First-principles data

* Ba2CdRuO6 (Fm-3m): r2SCAN bulk modulus B 132 GPa
* CuAsTe (Pbcn): r2SCAN bulk modulus B 60 GPa
* hexagonal Mn3Ge (P63/mmc): r2SCAN bulk modulus B 70 GPa [experimental value: bulk modulus = 65.9 GPa (hexagonal kagome, antiferromagnetic, single crystal, 300 K, resonant ultrasound spectroscopy)]
* AuInTe2 (I-42m): r2SCAN+rVV10 bulk modulus B 23 GPa
* beta-Ti₃Au, nonmagnetic calculation: r2SCAN bulk modulus B 149 GPa
* Hf₅BN₄ (I4/m): r2SCAN bulk modulus B 255 GPa
* Na₃AsS₄ (I-43m): r2SCAN+rVV10 bulk modulus B 28 GPa
* LiYF4 (I41/a): r2SCAN bulk modulus B 87 GPa [experimental value: bulk modulus = 81 GPa (Voigt average of ultrasonic elastic constants)]
* Fe₄CoSi (P4/mmm): r2SCAN bulk modulus B 197 GPa
* Cu₃HfSe₄ (P-43m): r2SCAN bulk modulus B 33 GPa
* orthorhombic CaZrO₃: r2SCAN bulk modulus B 163 GPa [experimental value: bulk modulus = 154 GPa]
* Sc₃SiTe₂ (C2/m): r2SCAN+rVV10 bulk modulus B 72 GPa
* MoCrAl2B2 (Amm2): r2SCAN bulk modulus B 214 GPa
* Rb₂AgVS₄ (Fddd): r2SCAN+rVV10 bulk modulus B 21 GPa
* Sr₃Cu₂Sc₂O₅S₂ (I4/mmm): r2SCAN+rVV10 bulk modulus B 104 GPa
* Sr₂Te₃ (P-1): r2SCAN+rVV10 bulk modulus B 32 GPa
* Th5AsS4 (Immm): r2SCAN bulk modulus B 119 GPa
* PbCuF₆ (P-1): r2SCAN bulk modulus B 25 GPa
* Hf₃InN (Cmcm): r2SCAN bulk modulus B 149 GPa
* Rb₂ZnH₄ (Pnma): r2SCAN bulk modulus B 17 GPa
* AgAlSnTe₄ (I-4): PBEsol bulk modulus B 29 GPa
* La₄As₃ (I-43d): r2SCAN+rVV10 bulk modulus B 68 GPa
* Sb₂TeI (R-3m): r2SCAN+rVV10 bulk modulus B 25 GPa
* Zr₃Mn₄Ge₄ (Immm): r2SCAN bulk modulus B 110 GPa
* Ca₂Mn₂C₃ (C2/m): r2SCAN bulk modulus B 101 GPa
* Rh₈Pd (I4/mmm): r2SCAN bulk modulus B 270 GPa
* FeTa₂S₆ (P-31m): r2SCAN bulk modulus B 73 GPa
* CaIn2C2 (P-3m1): r2SCAN bulk modulus B 99 GPa
* α-CuGaO₂: r2SCAN+U bulk modulus B 172 GPa [experimental value: bulk modulus = 202 GPa (delafossite, powder)]
* Mn6NiPdN2 (P4/mmm): r2SCAN bulk modulus B 137 GPa
* Li₃Ca₂Ni₃N₃ (P-62m): r2SCAN bulk modulus B 78 GPa
* 4H-SiC (P6₃mc): r2SCAN bulk modulus B 228 GPa [experimental value: bulk modulus = 220 GPa (4H, 300 K, adiabatic, from measured elastic constants)]